Simulation summary

## NaNCO (#160), at 2.5 GPa
PW91 results
V/N: 14 A^3/atom
lab value: NaNCO (R3m) at ambient pressure: volume 13.93 Å³/atom (diffraction)

## B1 BaSe
DFT-PBEsol results
B_0: 40 GPa
lab value: bulk modulus 43 GPa (high-pressure x-ray diffraction)

## Be2C (Fm-3m), +0.8% biaxial strain in the (001) plane
GLLB-SC results
calculated E_g (direct): 5.299 eV

## NbP (#63)
DFT-PBE results
formation energy per atom: -0.8 eV/atom

## α-Ti (P63/mmc)
EAM (force field) results
B_0: 106 GPa
lab value: bulk modulus 105.1 GPa (300 K)

## CuCd (P4/mmm)
DFT-PBEsol results
V/N: 15 A^3/atom

## MgZn2O3 (#139)
DFT (LDA) results
hole effective mass (harmonic mean over directions): 0.807 m_e

## c-BN
TPSS results
electron effective mass m*: 0.37 m_e